HfTe2 (P-3m1): theory against experiment

Lattice constant a. Calculations give 3.871 Å with PBEsol, 3.93 Å with rev-vdW-DF2 and 3.883 Å with PBE+D3(BJ). Experiment gives 3.949 Å (octahedral, metal-rich sample).

Lattice constant c. Calculations give 6.56 Å with PBE+D3(BJ), 6.613 Å with PBEsol and 6.681 Å with rev-vdW-DF2. In the lab it is 6.658 Å, 6.69 Å (1T), 6.66 Å (hexagonal) and 6.659 Å (CdI2 type).